Calculated properties

formula  symmetry  system  experiment  functional  remark  result
ordered Ta0.25Nb0.75N  No. 187  uniaxial [0001] strain of +1.5%  -  PET-OMAD-S (machine-learned potential)  -  atomic volume 10.8 A^3/atom
Ge2SnSiO8  Pm  +1% biaxial strain in the (001) plane  -  HSE06@PBE  -  calculated electronic band gap 3.45 eV
ordered Ge0.3Si0.7  No. 160  -  Ge0.3Si0.7 (alloy, Fd-3m): highest zone-centre phonon 499 cm⁻¹ (film, Raman)  PET-OMat-S (machine-learned potential)  without LO-TO splitting  highest Γ-point phonon frequency 480 cm-1
Ca2Cl3Br  P-6m2  -  -  PBEsol+D3(BJ)  without LO-TO splitting  highest Γ-point phonon frequency 305 cm-1
AgPb3  No. 221  in the AgSb3 lattice  -  r²SCAN+D3(BJ)  doubtful: the k-mesh, or the interpolation on it, may be too coarse  average DOS within approximately ±0.2 eV of the Fermi level 0.451 states/eV per atom; mean Fermi velocity ⟨v_F⟩ 7.753 10⁵ m/s
ZnCl2  No. 122  -  density 2.91 g/cm³ (α), a = 5.398, c = 10.33 Å (α)  PBE+D3(BJ)  -  ρ 3.080 g cm⁻³; mean nearest-neighbour (NN) spacing 2.287 Å; cell length a 5.330 Å; c-axis length 10.34 Å; shortest interatomic distance involving Zn 2.287 Å
BaPbSn2O6  No. 38  under biaxial strain of -0.5% in the (001) plane  -  DFT (r2SCAN)  -  E_strain 0.692 meV/atom; avg. in-plane stress (+ = tension) -1.615 GPa
Hf2Zr2C3N  R3m  -  -  DFT (PBE)  -  average DOS within approximately ±0.2 eV of the Fermi level 0.159 states/eV per atom